DFT results

Compound, Space group, Case, Functional, Remark, Result, observed
trigonal VBr₂, P3̄m1, -, LDA (VWN), not the ground state, largest spin moment on one atom 2.575 μB, -
orthorhombic Li₂MnSiO₄, Fmm2, (100) plane strained biaxially by +1%, PBEsol, -, "largest spin moment on one atom 4.339 μB; energy relative to the unstrained cell 0.910 meV/atom; mean in-plane stress, positive in tension 1.757 GPa", -
NdS, Fm-3m, -, HSE06, -, largest spin moment on one atom 2.938 μB, -
orthorhombic ordered MnS₀.₅Se₀.₅, C222, +1.12% shear deformation between [001] and [100], PBE, "doubtful: differences from other cells or methods may come from unequal k-meshes, smearings or other settings", largest spin moment on one atom 3.896 μB, -
rhombohedral Ba₃NiGaO₆, R3̄c, -, r2SCAN, -, largest spin moment on one atom 1.020 μB, -
orthorhombic MgCoO₂, Pmn2₁, -, PBEsol, -, largest spin moment on one atom 2.350 μB, -
hexagonal RbVF₃, P6₃/mmc, -, LDA, -, largest spin moment on one atom 2.154 μB, -
VTe₂, -, "2D sheet, with the lattice vectors of CrTe₂", WC, -, largest spin moment on one atom 0.932 μB, -
LaNdH6, R-3m, -, r2SCAN, -, largest spin moment on one atom 2.750 μB, -
cubic WMo₄Re₁₂Mn₁₂, I4̄3m, -, PBE, -, largest spin moment on one atom 0.000 μB, -
K2NaFeF6, Fm-3m, -, PBEsol, -, largest spin moment on one atom 4.125 μB, -
tetragonal MnZnZrO₄, P4₃22, -, r2SCAN, -, largest spin moment on one atom 4.490 μB, -
cubic Mg₆Fe₁₆P₇, Fm3̄m, -, PBE, -, largest spin moment on one atom 1.390 μB, -
rhombohedral ScTi₄Fe₅Sn₅, R3m, -, PBE, -, largest spin moment on one atom 1.740 μB, -
breathing pyrochlore CuInCr₄S₈, -, -, LDA, -, largest spin moment on one atom 2.679 μB, "ordered moment = 2.54 μB (A-site ordered spinel (breathing pyrochlore), for Cr, 2 K, powder neutron diffraction)"
Rb2MnS2, Ibam, on the lattice of Rb2MnSe2, PBEsol, -, largest spin moment on one atom 4.474 μB, -
rhombohedral BiMnO₃, R3, -, LDA, not the ground state, largest spin moment on one atom 4.033 μB, "BiMnO3 (monoclinic perovskite, C2): ordered moment = 3.2 μB (for Mn, 20 K, neutron powder diffraction)"
hexagonal MoVS₂Se₂, P6̄m2, -, SCAN, -, largest spin moment on one atom 1.088 μB, -
CdCl2-type CoCl₂, -, "under uniaxial strain of +1.6% in the [112̄0] direction, other dimensions fixed", r²SCAN+rVV10, -, largest spin moment on one atom 2.619 μB, "unstrained CoCl2 (R-3m): ordered moment = 3 μB (for Co, neutron diffraction)"
tetragonal RbK₂Mn₂F₇, I4/mmm, -, r2SCAN, not the ground state, largest spin moment on one atom 4.204 μB, -
tetragonal Li₂CrSe₂, P4̄m2, -, HSEsol, -, largest spin moment on one atom 3.854 μB, -
layered Li2MnO3, C2/m, -, PBEsol, -, largest spin moment on one atom 2.568 μB, "ordered moment = 2.29 μB (for Mn, roughly, at 10 K, by neutron diffraction, on a single crystal)"
orthorhombic Na₂MnCl₄, Pbam, opposite spins on successive (010) layers, PBEsol+U, -, largest spin moment on one atom 4.475 μB, -
monoclinic ordered MnS₀.₅Te₀.₅, Cm, -, PBE, -, largest spin moment on one atom 4.380 μB, -
rhombohedral Ni₂P₂S₃Se₃, R3, -, r²SCAN+rVV10, -, largest spin moment on one atom 1.322 μB, -
cubic CuAlCr₄S₈, F4̄3m, "+1% (111) biaxial strain, out-of-plane dimension fixed", PBE, -, "largest spin moment on one atom 2.915 μB; energy relative to the unstrained cell 2.085 meV/atom; mean in-plane stress, positive in tension 2.055 GPa", "unstrained CuAlCr4S8 (F-43m): ordered moment = 2.2 μB (for Cr, 2 K, powder neutron diffraction)"
tetragonal SbMnO₃, I4mm, -, r2SCAN, -, largest spin moment on one atom 3.516 μB, -
tetragonal K₂MnP₂O₇, P4̄2₁m, -, PBE+U, -, largest spin moment on one atom 4.620 μB, -
tetragonal La₂NiSiO₆, P4/mmm, under 9 GPa, HSEsol, not the ground state, largest spin moment on one atom 1.707 μB, -
Eu3Ga3Sn4, I-43d, -, PBE+U, -, largest spin moment on one atom 6.740 μB, -
Lu4Ni13C4, Cmmm, -, PBE, -, largest spin moment on one atom 0.000 μB, -
cubic HgMn₅O₈, F4̄3m, -, PBE+U, -, largest spin moment on one atom 4.580 μB, -